tetragonal Al<sub>8</sub>Fe<sub>4</sub>Lu (I4/mmm, #139) by vdW-DF2 => density of states within about 0.4 eV of the Fermi level 0.596 states/eV per atom, spin polarisation near the Fermi level -14.85 %, largest spin moment on one atom 1.198 μB; vs lab value: ordered moment 1.3 μB (for Fe)
tetragonal TaTi<sub>8</sub>(110) surface (I4/mmm, #139), 18.4-Å-thick slab by r²SCAN => calculated band gap 0.00 eV
monoclinic KGeF<sub>2</sub>Cl(010) surface (P2<sub>1</sub>/m, #11), 11.7-Å-thick slab by vdW-DF2 => calculated band gap 3.85 eV
tetragonal Ga<sub>4</sub>Co<sub>5</sub>Ge(110) surface (P4/mmm, #123), 8.0-Å-thick slab by r²SCAN (remark: doubtful) => work function 4.84 eV
rhombohedral TiHfMg<sub>2</sub>O<sub>6</sub> (R3, #146) by r²SCAN => energy of formation -3.39 eV/atom
hexagonal Sn<sub>3</sub>PtRu<sub>2</sub>Mg<sub>3</sub>(10-10) surface (P-62m, #189), 19.4-Å-thick slab by r²SCAN => surface energy 1.16 J/m2
PdAg3 (Pmmn), (100) surface, 11.6 Å film by BLYP => work function 4.27 eV
rhombohedral CrRbC<sub>2</sub>O<sub>6</sub> (R-3, #148), neutral C self-interstitial (C<sub>i</sub>), periodic cell with 40 atoms by CAM-B3LYP => calculated widest gap near the Fermi level 6.880 eV, calculated gap between filled and empty levels 6.880 eV, net spin moment of the cell 12 μB, largest spin moment on one atom 2.874 μB
orthorhombic VTiO<sub>4</sub>(110) surface (Pmma, #51), 7.9-Å-thick slab by WC => density of states within about 0.2 eV of the Fermi level 0.281 states/eV per atom, spin polarisation near the Fermi level 76.01 %, largest spin moment on one atom 1.239 μB
rhombohedral SrRbCsSe<sub>2</sub>O<sub>8</sub> (R3m, #160) by GGA-PBEsol => mean electron mass 0.50 m_e
SrMg2F6 (P-31m), (10-11) surface, 13.6 Å film by HSE12 => calculated band gap 8.90 eV
NiAs-type AlP (P63/mmc), Na substituting for Al, 1 in 24 by r²SCAN-L (remark: doubtful) => density of states within about 0.4 eV of the Fermi level 0.262 states/eV per atom
TiPd4Au3 (C2/m), Cu substituting for Au (next to 4 Au and 8 Pd), 1 in 12 by HSE (remark: doubtful: it includes the strain energy of another functional's geometry) => substitution energy 0.00 eV
monoclinic AlCsSe<sub>2</sub> (C2/c, #15) by DFT-LDA => mean electron mass 0.26 m_e
rhombohedral Zn<sub>5</sub>HgSe<sub>6</sub> (R3, #146), neutral antisite Hg on the Se sublattice (Hg<sub>Se</sub>) (site 3 of 4), periodic cell with 24 atoms by HSE (remark: doubtful: the moment doesn't fit the electron count, so bands are partly filled on this k-mesh) => calculated widest gap near the Fermi level 1.407 eV, calculated gap between filled and empty levels 0.000 eV, net spin moment of the cell 1.75 μB, largest spin moment on one atom 0.210 μB
CoAg3Al3 (R3m) by PBEsol+DMFT => largest lasting moment of a d shell in the paramagnet 0.524 μB, largest instantaneous moment of a d shell 1.456 μB
trigonal AlGeTe<sub>3</sub> (P-31m, #162), nanosheet, 2-layer slab by r²SCAN-L => ionization energy 5.38 eV
rhombohedral VNa<sub>3</sub>O<sub>3</sub>S (R3c, #161) by TPSS => calculated widest gap near the Fermi level 3.153 eV, calculated gap between filled and empty levels 3.153 eV
tetragonal NiPtY<sub>2</sub>C (P4/mmm, #123), neutral C monovacancy (V<sub>C</sub>), 30-atom simulation cell, with respect to the elemental phases by MACE-MPA-0 (machine-learned potential) => defect formation energy 0.60 eV
tetragonal Ir<sub>2</sub>CaGe<sub>2</sub> (I4/mmm, #139), neutral Ar interstitial (Ar<sub>i</sub>), periodic cell with 25 atoms by HSE => density of states within about 0.4 eV of the Fermi level 0.225 states/eV per atom
tetragonal Pd<sub>3</sub>Sc<sub>2</sub>Mg (P4/mmm, #123), neutral Pd monovacancy (V<sub>Pd</sub>) (next to 6 Pd and 8 Sc), periodic cell with 24 atoms by optB86b-vdW => density of states within about 0.4 eV of the Fermi level 0.600 states/eV per atom
RhNi4Al5 (P4/mmm) by r²SCAN => density of states within about 0.2 eV of the Fermi level 0.374 states/eV per atom
tetragonal Au<sub>4</sub>ZrSc<sub>5</sub>(110) surface (P4/mmm, #123), 9.3-Å-thick slab by HSE => work function 3.57 eV
rock-salt indium(III) phosphide (Fm-3m, #225) by SG4 => density of states within about 0.4 eV of the Fermi level 0.497 states/eV per atom